According to LAK, strontium scandium hafnium oxide (SrSc2HfO6) in Imm2 (at 16 GPa) has a calculated band gap E_g of 4.73 eV. Measurements on BaPb3 (R-3m) find a band gap of 0 eV (a metal, no gap). According to revTPSS, BaPb3 in R-3m has a calculated band gap E_g of 0.00 eV. At the DFT-r2SCAN level, GeSi3C4 in P3m1 (-1.5% biaxial strain in the (0001) plane, other dimensions held) shows a calculated band gap E_g of 2.26 eV. Measurements on Al3GaO6 (alloy, R-3c) find a band gap of 7.88 eV (film, XPS energy-loss onset). At the PBE0 level, aluminum gallium oxide (Al3GaO6) in R3 shows a calculated band gap E_g of 7.15 eV. At the DFT-PBE level, Ru3IrO8 in Cmmm (+2% biaxial strain in the (010) plane) shows a calculated band gap E_g of 0.00 eV. Measurements on BN (hexagonal (α-BN), P63/mmc) find a band gap of 6.0 eV (approximate). At the WC level, BN in Fm-3m shows a calculated band gap E_g of 1.25 eV. According to mBJ, Mg14LiSbO16 in P4/mmm has a calculated band gap E_g of 2.01 eV. According to BLYP, Mg3S2Se in P3m1 has a calculated band gap E_g of 3.06 eV. At the DFT-PBEsol level, tin magnesium oxide (SnMgO2) in P4mm shows a calculated band gap E_g of 1.59 eV. According to DFT (LDA), Nb7Co6 intermetallic in R-3m (+2% biaxial strain in the (0001) plane) has a calculated band gap E_g of 0.00 eV. As measured, BP (adamantine, F-43m) has a band gap of 2.0 eV (300 K). According to DFT-HSE06, wurtzite BP has a calculated band gap E_g of 1.93 eV. At the DFT-PBEsol level, Mg3PbS2Se2 in Cmm2 (on the lattice of CdMg3S2Se2) shows a calculated band gap E_g of 0.97 eV. According to DFT-HSE06, sodium strontium indium phosphide (NaSrIn3P4) in P-43m (+3% biaxial strain in the (001) plane, other dimensions held) has a calculated band gap E_g of 0.64 eV. At the DFT-r2SCAN level, IrCo3 intermetallic in P-6m2 shows a calculated band gap E_g of 0.00 eV. At the DFT-PBE level, cesium sodium chloride (CsNaCl2) in Cmcm (on the lattice of CsInCl2) shows a calculated band gap E_g of 4.12 eV. According to DFT-PBE, magnesium titanium silicide (MgTi11Si8) in P4/m has a calculated band gap E_g of 0.00 eV.